First-principles data

NbRbF₅ (space group C2/c, No. 15) was studied in DFT-r2SCAN, where its nearest neighbours (Nb–F) equals 1.94 Å and its nearest neighbours (Rb–F) equals 2.85 Å.
ZrZnCu₂S₄ (space group I4̄2m, No. 121) was studied in DFT-r2SCAN, where its hole mass (in the ab plane) equals 2.3 m_e and its hole mass (along c) equals 5.2 m_e.
HgMgSe₂ (space group R3m, No. 160) was studied in r²SCAN+rVV10, where its nearest neighbours (Mg–Se) equals 2.57 Å and its nearest neighbours (Hg–Se) equals 2.65 Å.
Within DFT-r2SCAN, CrMnNa₂Se₄ (space group P2/m, No. 10) is found to have a net magnetic moment of 0.88 μB per atom.
C30H30N8O6 (space group P-1) was studied in r²SCAN+rVV10, where its electron density of states mass equals 6.6 m_e, its effective density of conduction states at 300 K equals 4.2e+20 per cm³, its distance to the next conduction band equals 0.14 eV, its hole mass equals 37 m_e, its hole density of states mass equals 12 m_e and its effective density of valence states at 300 K equals 1.1e+21 per cm³.
Within DFT-r2SCAN, Cu₂Pd₈Ti (space group C2/m, No. 12) is found to have a field gradient Vzz (Ti) of 0.54 ×10²¹ V/m², a field gradient's asymmetry (Ti) of 0.64, a quadrupole coupling size (Ti) of 3.24 MHz, a highest NQR line (Ti) of 0.664 MHz, a field gradient Vzz (Cu) of 0.65 ×10²¹ V/m² and a field gradient's asymmetry (Cu) of 0.49.
Within DFT-r2SCAN, NbMoC (space group Fdd2) is found to have a mean Bader basin volume (Nb) of 14.0 Å³, a mean Bader basin volume (Mo) of 15.2 Å³ and a mean Bader basin volume (C) of 10.3 Å³.
InZrHf₂C (space group P4/mmm, No. 123) was studied in DFT-r2SCAN, where its plasma frequency equals 3.39 eV, its rms Fermi velocity equals 4.22 ×10⁵ m/s, its resistivity times mean free path equals 18.4 ×10⁻¹⁶ Ω m², its lowest plasma frequency equals 3.25 eV, its highest plasma frequency equals 3.65 eV and its resistivity times mean free path along best axis equals 16.3 ×10⁻¹⁶ Ω m².
Within DFT-r2SCAN, Zn₅Mo (space group Cmmm, No. 65) is found to have a volume of 14.0 Å³ per atom.
CaCuSe₂O₆ (space group C2/c, No. 15) was studied in r²SCAN+U, where its energy above hull equals 4 meV/atom and its density equals 4.18 g/cm³.
Within DFT-HSE06, ZrZnMgO₄ (space group Imma, No. 74) is found to have a calculated least direct gap of 4.91 eV and a calculated band gap with spin-orbit coupling of 4.91 eV.
PdCoAs (space group P4/nmm, No. 129) was studied in DFT-r2SCAN, where its reflectance (450 nm) equals 46 %, its reflectance (550 nm) equals 49 %, its reflectance (633 nm) equals 50 % and its reflectance (650 nm) equals 51 %.
TaEu₂LaO₆ (space group C2/m, No. 12) was studied in r²SCAN shifted to the HSE06 gap, where its calculated onset above band gap equals 0.07 eV, its onset of direct absorption at 10 per μm equals 2.68 eV, its direct absorption at 589 nm equals 1.7 per μm and its efficiency of an ideal solar cell 0.5 μm thick by direct absorption equals 20.4 %.
Fe2Co5Pt5 (space group C2/m) was studied in DFT-r2SCAN, where its calculated band gap equals 0.00 eV.
When Ag3SBr (cubic anti-perovskite, Pm-3m) is measured, the band gap is 0.97 eV (film, photothermal deflection spectroscopy). Within DFT-r2SCAN, Ag₃SBr (space group Cmcm, No. 63) is found to have a r2SCAN gap without the coupling of 0.75 eV.
Within DFT-r2SCAN, SnGa₃In₄Ba₂ (space group P4̄m2, No. 115) is found to have a colour CIELAB (L*) of 82, a colour CIELAB (a*) of 0.00, a colour CIELAB (b*) of -3 and a colour CIELAB (C*) of 3.
Within DFT-r2SCAN, AgPdS₂O₈ (space group C2/m, No. 12) is found to have a calculated least direct gap of 0.50 eV.
Within r²SCAN+rVV10, SnCd₂As₄ (space group Pnma, No. 62) is found to have a mean Bader charge (Cd) of 0.57 e, a mean Bader charge (Sn) of 0.75 e and a mean Bader charge (As) of -0.47 e.
Within DFT-r2SCAN, Ta3FeB7 (space group Cmcm) is found to have a calculated band gap with spin-orbit coupling of 0.00 eV.
Within DFT-r2SCAN, Sn₃GaY₄ (space group Pmm2, No. 25) is found to have a states at the Fermi level per eV per atom of its element (Y 4d) of 0.84, a states at the Fermi level per eV per atom of its element (Ga 4s) of 0.011, a states at the Fermi level per eV per atom of its element (Ga 4p) of 0.30, a states at the Fermi level per eV per atom of its element (Sn 5s) of 0.006 and a states at the Fermi level per eV per atom of its element (Sn 5p) of 0.20.
Within DFT-r2SCAN, AlMn₄Ge (space group Pmc2₁, No. 26) is found to have a plasma frequency of 2.24 eV, a rms Fermi velocity of 1.95 ×10⁵ m/s, a resistivity times mean free path of 20.8 ×10⁻¹⁶ Ω m², a lowest plasma frequency of 1.85 eV, a highest plasma frequency of 2.43 eV and a resistivity times mean free path along best axis of 16.5 ×10⁻¹⁶ Ω m².
Ti4VPd3 (space group P4/mmm) was studied in DFT-r2SCAN, where its elastic constant (C11) equals 190 GPa, its elastic constant (C12) equals 101 GPa, its elastic constant (C13) equals 158 GPa, its elastic constant (C33) equals 172 GPa, its elastic constant (C44) equals 73.8 GPa and its elastic constant (C66) equals 47.4 GPa.
TiZrHf₂N (space group P4/mmm, No. 123) was studied in DFT-r2SCAN, where its electrons per atom (filled shells, N 2p) equals 4.1 and its band centre from the Fermi level (filled shells, N 2p) equals -4.92 eV.
Within r²SCAN+rVV10 shifted to the HSE06 gap, IrHg₂Br₈ (space group C2/m, No. 12) is found to have a refractive index at long wavelengths of 2.94, an electronic permittivity of 8.66, a refractive index at 589 nm of 2.00, a birefringence at long wavelengths of 1.247, a birefringence at 589 nm of 0.846 and an onset of direct absorption at 1 per μm of 0.93 eV.